First-principles data

cubic rhodium cobalt phosphide (RhCo3P) (Pm-3m, No. 221); SCAN+rVV10; magnetic moment per atom 1.15 μB per atom
trigonal Al2CuGeO5 (P3m1, No. 156); r2SCAN+rVV10; V/N 10.1 A^3/atom
triclinic SO2 (P1, No. 1); r2SCANh; calculated lowest direct bandgap 4.174 eV
cubic BaFeO3 (Pm-3m); r²SCAN; V/N 12.2 A^3/atom [measured: BaFeO3 (R3m): volume 13.08 Å³/atom (293 K, diffraction)]
monoclinic titanium zirconium cobalt silicide (TiZrCoSi2) (C2/m, No. 12); PET-OMat-S (machine-learned potential); lowest Γ-point phonon frequency excluding acoustic modes (imaginary reported as negative) 125.9 cm-1
wurtzite BP; rSCAN; directionally averaged hole effective mass (harmonic mean) 0.335 m0
monoclinic ordered In0.375Ga0.5Al0.125As (Pm, No. 6), (010) in-plane biaxial strain of -1%; r²SCAN; V/N 24.5 A^3/atom
Ta5Co (P4/mmm); LDA; electronic density of states near the Fermi level (within about 0.2 eV) 0.999 states/eV per atom
InGaAlSb3 (P1), P1 order; SevenNet-0 (machine-learned potential); incompressibility 35 GPa
tetragonal intermetallic MgY2 (I4/mmm, No. 139), (100) in-plane biaxial strain of +1.5%; MEAM (force field); E_strain 2.325 meV atom⁻¹; mean in-plane normal stress in the tension-positive convention 0.855 GPa
monoclinic ordered PbZn0.5Hg0.5Te2 (P2/m, No. 10); PBEsol; electronic density of states near the Fermi level (within about 0.2 eV) 0.277 states/eV per atom
LuNbSe4 (C2/c), +0.5% biaxial strain in the (001) plane; r²SCAN (remark: doubtful: the gap is so narrow that the bands may be crossed or inverted); calculated E_gap 0.06 eV
tetragonal intermetallic Hf4FeCu3 (P4/mmm, No. 123); SevenNet-0 (machine-learned potential); E_form -0.19 eV/atom
hexagonal sodium beryllium arsenide (NaBeAs) (P63/mmc, No. 194), (10-10) in-plane biaxial strain of +2%; r²SCAN (remark: without LO-TO splitting); highest optical phonon frequency at Γ 574 cm-1
cubic magnesium cobalt gallium carbide (MgCo6GaC2) (Fm-3m, No. 225), treated as non-magnetic; WC; calculated E_gap 0.00 eV
rhombohedral lanthanum cobalt copper oxide (La2CoCuO6) (R-3, No. 148); HSE06 (remark: doubtful: it includes the strain energy of another functional's geometry); E_form -2.27 eV/atom
monoclinic Te2SeSO8 (Cm, No. 8), +1% uniaxial deformation along [010]; HSE06; calculated E_gap 4.01 eV
tetragonal cerium cobalt nickel arsenide (CeCoNiAs2) (P4/nmm, No. 129); SOGGA; electronic density of states near the Fermi level (within about 0.2 eV) 0.805 states/eV per atom
Cr3Si (Fm-3m); LDA; V/N 10.9 A^3/atom [measured: Cr3Si (Pm-3n): volume 11.81 Å³/atom (diffraction)]
Sr3ZnSb2O9 (P-3m1); PBEsol; conduction-band effective mass 0.20 m0
monoclinic cobalt ruthenium nickel silicide (Co3RuNi4Si4) (Pm, No. 6); PBEsol; magnetic moment per atom 0.06 μB per atom
GeBi2Te4 (R-3m), +1% biaxial strain in the (10-10) plane; LDA; calculated E_gap 0.66 eV [measured: unstrained GeBi2Te4 (R-3m): band gap 0.18 eV]
CrAu3 (Pm-3m); optB86b-vdW+SOC; magnetic moment per atom 1.11 μB per atom
hexagonal Ba3As2P (P-62m, No. 189); PET-OMat-S+D3(BJ) (machine-learned potential); V/N 34.4 A^3/atom
rhombohedral intermetallic Ca2PtNi3 (R-3m, No. 166); r2SCAN+rVV10; V/N 15.7 A^3/atom
Rb2NaTa3O9 (P-3m1); MS2; calculated E_gap 2.25 eV
pyrochlore PbSnO3; r2SCAN+rVV10; electronic density of states near the Fermi level (within about 0.4 eV) 0.629 states/eV per atom
tetragonal intermetallic YSn3 (I4/mmm, No. 139); TM (remark: doubtful: it includes the strain energy of another functional's geometry); E_form -0.56 eV/atom [measured: YSn3 (Pm-3m): formation enthalpy -209.2 kJ/mol (calorimetry)]
MoBr4 (C2/m); r²SCAN; maximum local spin moment 0.827 Bohr magnetons
double perovskite Ba2MgMoO6; HSE06; calculated lowest direct bandgap 3.544 eV; 50th-percentile optical transition energy 9.466 eV [measured: band gap 2.7 eV (powder, diffuse reflectance)]
TaCoCu2Al4 (P4/mmm); r²SCAN; electronic density of states near the Fermi level (within about 0.2 eV) 0.351 states/eV per atom; spin polarisation of the electronic states near the Fermi level -12.96 %
Ti3Ni3Si2Ge (P-6); LDA; calculated E_gap 0.00 eV